PBEsol run on Ti4CoC4 (P4/nmm) finished: cell volume per atom = 10.1 Å³/atom
r2SCAN run on CaRuO5 (No. 1) finished: cell volume per atom = 14.9 Å³/atom
r²SCAN+rVV10 run on Li(CF4)3(PF6) (No. 2) finished: cell volume per atom = 12.0 Å³/atom
r2SCAN run on LiMnTaS3 (No. 156) finished: cell volume per atom = 17.0 Å³/atom
r²SCAN+U run on SrMn3O4 (No. 15) finished: cell volume per atom = 13.9 Å³/atom
r2SCAN run on hafnium nitride (HfN) (No. 194), no spin finished: cell volume per atom = 11.8 Å³/atom; vs measured: HfN (Fm-3m): volume 11.53 Å³/atom (diffraction)
r2SCAN run on ZrSi2N4 (No. 61) finished: cell volume per atom = 11.2 Å³/atom
r2SCAN run on Ta5Ge (No. 6) finished: cell volume per atom = 17.6 Å³/atom
r2SCAN run on HfMo3O6 (P-1) finished: cell volume per atom = 11.7 Å³/atom
r2SCAN run on BaMnSc2S5 (No. 194) finished: cell volume per atom = 24.6 Å³/atom
r²SCAN+rVV10 run on silicon monoselenide (SiSe) (No. 63) finished: cell volume per atom = 24.6 Å³/atom
r2SCAN run on Mo4O5 (No. 141) finished: cell volume per atom = 11.8 Å³/atom